La4Rh4PbSi3 in I4mm by hybrid DFT (HSE06) (remark: without LO-TO splitting) → highest optical phonon frequency at Γ 347 cm⁻¹
ZrSn$_2$S$_3$Se$_3$ in P3m1, +1.5% [11-20] uniaxial strain, lateral dimensions fixed by rVV10 (remark: without LO-TO splitting) → highest optical phonon frequency at Γ 301 cm⁻¹
Lu$_3$HfPd$_4$ in Cm, under uniaxial strain of -0.8% in the [001] direction by DFT-PBEsol (remark: without LO-TO splitting) → highest optical phonon frequency at Γ 167 cm⁻¹
TiS in P6$_3$/mmc, under uniaxial strain of -3.6% in the [1-100] direction by hybrid DFT (HSE06) (remark: without LO-TO splitting) → highest optical phonon frequency at Γ 361 cm⁻¹
Pb$_2$Hg$_2$STe$_3$ in R3m by MACE-MPA-0 (machine-learned potential) (remark: without LO-TO splitting) → highest optical phonon frequency at Γ 163 cm⁻¹
B$_6$Sb$_5$P in P31m, +3% [11-20]/[0001] shear strain by DFT (r2SCAN) (remark: without LO-TO splitting) → highest optical phonon frequency at Γ 693 cm⁻¹
Bi$_2$S$_3$ in R-3c, under uniaxial strain of +1.6% in the [0001] direction by rev-vdW-DF2 (remark: without LO-TO splitting) → highest optical phonon frequency at Γ 275 cm⁻¹
CdSn$_2$As$_2$ in R-3m, +3% [11-20]/[1-100] shear strain by DFT-PBEsol (remark: without LO-TO splitting) → highest optical phonon frequency at Γ 178 cm⁻¹
BePb$_2$SSe$_2$ in P-3m1 by DFT-PBEsol (remark: without LO-TO splitting) → highest optical phonon frequency at Γ 313 cm⁻¹
hcp Au in P6$_3$/mmc by BEEF-vdW (remark: without LO-TO splitting) → highest optical phonon frequency at Γ 127 cm⁻¹
Ag$_2$Na$_3$H$_5$ in C2/m by DFT (r2SCAN) (remark: without LO-TO splitting) → highest optical phonon frequency at Γ 1405 cm⁻¹
Cs$_2$HgSnS$_4$ in C2 by PET-OMat-S (machine-learned potential) (remark: without LO-TO splitting) → highest optical phonon frequency at Γ 341 cm⁻¹
Sc$_3$NiCu$_2$ in Cmmm, under an applied pressure of 6 GPa by DFT (r2SCAN) (remark: without LO-TO splitting) → highest optical phonon frequency at Γ 260 cm⁻¹
Sr$_3$STe$_2$ in P-3m1 by DFT (LDA) (remark: without LO-TO splitting) → highest optical phonon frequency at Γ 212 cm⁻¹
rock-salt ZnO in Fm-3m, -0.5% uniaxial strain along [111] by r2SCAN+D4 (remark: without LO-TO splitting) → highest optical phonon frequency at Γ 250 cm⁻¹ [experimental value: unstrained ZnO (P63mc): highest zone-centre phonon 551.7 cm⁻¹ (single crystal, 10 K, inelastic neutron scattering)]
Pt2AuCu5 in I4/mmm by DFT-PBEsol (remark: without LO-TO splitting) → highest optical phonon frequency at Γ 246 cm⁻¹
NbIr$_3$ in P6$_3$/mmc, lattice parameters set to WIr$_3$ values by hybrid DFT (HSE06) (remark: without LO-TO splitting) → highest optical phonon frequency at Γ 239 cm⁻¹
RbAcSeTe in R3m, lattice parameters set to KAcSeTe values by DFT (r2SCAN) (remark: without LO-TO splitting) → highest optical phonon frequency at Γ 135 cm⁻¹
K$_5$AgO$_2$S in P4/mmm, lattice parameters set to K$_5$AuO$_2$S values by DFT (r2SCAN) (remark: without LO-TO splitting) → highest optical phonon frequency at Γ 566 cm⁻¹
ScTaO4 in Cmc21 by hybrid DFT (HSE06) (remark: without LO-TO splitting) → highest optical phonon frequency at Γ 988 cm⁻¹
In2GaPSb2 in P3m1, on the lattice of In2GaAsSb2 by DFT-PBEsol (remark: without LO-TO splitting) → highest optical phonon frequency at Γ 300 cm⁻¹
MgZn4Se3Te2 in R3m, +1% biaxial strain in the (0001) plane by hybrid DFT (HSE06) (remark: without LO-TO splitting) → highest optical phonon frequency at Γ 306 cm⁻¹
BaSrCa$_2$O$_2$Te$_2$ in P3m1, biaxial ε$_∥$ = +2.4%, (0001) plane by DFT (r2SCAN) (remark: without LO-TO splitting) → highest optical phonon frequency at Γ 555 cm⁻¹
KMg$_4$As$_3$ in R-3m by DFT (r2SCAN) (remark: without LO-TO splitting) → highest optical phonon frequency at Γ 353 cm⁻¹